Computed values

Compound	Space group	System	Method	Remark	Result	experiment
IrRu	#12	-	DFT-PBEsol	-	V/N 13.7 Å³/atom	-
CsO6Os2	#141	hydrogen replacing oxygen (H_O), 1 in 24	DFT-PBEsol	doubtful: the average over energy may be far from the value at the Fermi level itself, and can even change the other way	near-Fermi-level density of states (DOS, window half-width ≈ 0.4 eV) 0.543 states/eV per atom	-
EuGe2-type CaSi2	P-3m1	(11-20) surface, 9.7 Å film	DFT-PBE	-	work function Φ 4.21 eV	-
ScAlN2	P3m1	(11-20) surface, 5.0 Å film	DFT-PBE	-	computed band gap 1.69 eV	-
Na2PtH6	Fm-3m	(110) surface, 7.7 Å film	HSE06@PBE	-	computed minimum direct band gap 4.778 eV	-
hexagonal B2Re	#194	(10-10) face, 7.5 Å film	DFT-PBEsol	-	⟨dNN⟩ 1.900 angstrom; slab thickness d between the centres of the outermost atoms 5.560 angstrom; closest atom–atom distance 1.721 angstrom	-
fcc Ag	-	(110) face, 5.7 Å film	rev-vdW-DF2	doubtful: it includes the strain energy of another functional's geometry	E_surf 1.18 J/m2	Ag (Fm-3m): mean surface energy = 1.14 J/m²
H2MoTi2W	#8	-	DFT-PBEsol	-	unit-cell edge length a 4.574 angstrom; unit-cell edge length b 3.216 angstrom; lattice parameter c 9.131 angstrom	-
AlGaO3	#155	tin replacing gallium (Sn_Ga), 1 in 8	DFT-PBEsol	-	unit-cell edge length a 4.953 angstrom; lattice parameter c 13.30 angstrom; average of the 6 shortest interatomic distances from the doping site 2.160 angstrom; relative change in mean atomic volume 2.975 %	-
Al4InAs3Sb2	Cm	-	PET-MAD-S 1.6 (machine-learned potential)	-	V/N 26.5 Å³/atom	-
Ru	#225	-	DFT-PBE	-	Drude plasma energy ħω_p averaged over directions 10.43 eV; ρ0λ averaged over transport directions 3.529 10⁻¹⁶ Ω m²; νH 0.259; aggregate compressional wave velocity VP 6.705 km/s; polycrystalline shear wave velocity 3.826 km/s; Debye temperature ΘD from the average sound velocity 528.7 K	Ru (P63/mmc): product of resistivity and mean free path = 5.06 10⁻¹⁶ Ω m² (film, by Fuchs' model, Fuchs-Sondheimer fit of resistivity against thickness); Ru (hcp, P63/mmc): Poisson's ratio = 0.25, longitudinal speed of sound = 6530 m/s (293 K), transverse speed of sound = 3740 m/s; Ru (hexagonal, P63/mmc): Debye temperature = 600 K (approximate)
N2SiZn	#156	neutral native zinc interstitial (Zn_i), 36-atom cell, from the pure elements	SevenNet-0 (machine-learned potential)	-	energy of formation 4.65 eV	-
Al3N2As	Imm2	neutral As vacancy, 30-atom cell, from the pure elements	DFT-PBE	-	energy of formation 1.11 eV	-
SiC2	P-3m1	(11-20) surface, 4.4 Å film	DFT-PBEsol	-	CBM depth below vacuum 4.63 eV	-
As3Ga5InP3	#8	sulfur replacing phosphorus (S_P) (site 2 of 3), 16.7% S	DFT-PBEsol	-	unit-cell edge length a 13.15 angstrom; unit-cell edge length b 4.039 angstrom; lattice parameter c 11.18 angstrom; average of the 4 shortest interatomic distances from the doping site 2.480 angstrom; relative change in mean atomic volume 1.098 %	-
D03 Fe3Ga	-	(110) face, 8.0 Å film	DFT-r2SCAN	-	near-Fermi-level density of states (DOS, window half-width ≈ 0.2 eV) 0.715 states/eV per atom; spin polarization near the Fermi level -49.25 %; maximum atom-resolved spin moment 2.793 μ_B	-
BiK2O6Sb	#146	-	DFT (LDA)	-	enthalpy of formation -1.49 eV atom⁻¹	-
Al3Co	#221	(111) face, 6.5 Å film	DFT (LDA)	-	⟨dNN⟩ 2.552 angstrom; slab thickness d between the centres of the outermost atoms 4.528 angstrom; closest atom–atom distance 2.478 angstrom	-
MgZn3F8	Immm	-	PET-MAD-S 1.6+D3(BJ) (machine-learned potential)	-	V/N 11.3 Å³/atom	-
Hf2S2SeTe	Pm	-	rev-vdW-DF2	-	enthalpy of formation -1.39 eV atom⁻¹	-
O4TaV	#65	(010) face, 6.7 Å film	PET-OMat-S (machine-learned potential)	-	E_surf 0.47 J/m2	-
BiTe2Tl	#166	(11-20) face, 9.0 Å film	MS2	doubtful: it includes the strain energy of another functional's geometry	E_surf 0.32 J/m2	-
ClCsI2Sr	#6	-	DFT-PBE	-	mean bond length at the Cl site for 2-fold coordination 2.835 angstrom; mean bond length at the I site for 2-fold coordination 3.280 angstrom	-
AlIn2N3	#156	neutral vacancy on the indium sublattice (V_In) (site 3 of 4), 36-atom cell	DFT-r2SCAN	-	average displacement of first-nearest-neighbor atoms away from the defect site 0.147 angstrom; maximum change in position of a host atom 0.186 angstrom	-
AgCo	#187	(11-20) face, 6.7 Å film	DFT-PBEsol	-	⟨dNN⟩ 2.439 angstrom; slab thickness d between the centres of the outermost atoms 5.686 angstrom; closest atom–atom distance 2.197 angstrom	-
Al2Cl3F3	#69	-	SevenNet-l3i5 (machine-learned potential)	-	VRH shear modulus G 46.23 GPa; E_VRH 114.5 GPa; highest Gamma-point phonon wavenumber of the calculated cell 545.6 cm-1; νH 0.238; aggregate compressional wave velocity VP 7.242 km/s; polycrystalline shear wave velocity 4.246 km/s	-
ordered Hf0.5Ti0.5Si2	#12	-	DFT-PBE	-	enthalpy of formation -0.55 eV atom⁻¹	-
Ga5P2NAs2	Pm	-	DFT-PBE	-	mean bond length at the P site for 4-fold coordination 2.392 angstrom; mean bond length at the N site for 4-fold coordination 2.132 angstrom	-
villiaumite (FNa)	-	-	DFT-PBE	-	unit-cell edge length a 4.696 angstrom; density 2.694 g/cm3; ⟨dNN⟩ 2.348 angstrom; mean bond length at the F site for 6-fold coordination 2.348 angstrom	a = 4.62 Å (298 K), density = 2.8021 g/cm³ (villiaumite, X-ray)
AlNbO4	#60	(010) face, 16.9 Å film	DFT-r2SCAN	-	E_surf 1.25 J/m2	-
N3NbTiZr	#44	neutral vacancy on the titanium sublattice (V_Ti), 30-atom cell, from the pure elements	PW91	doubtful: it includes the strain energy of another functional's geometry	energy of formation 2.39 eV	-
wurtzite CdSe	-	-	DFT-PBE	-	V/N 29.6 Å³/atom	volume = 28.05 Å³/atom (diffraction)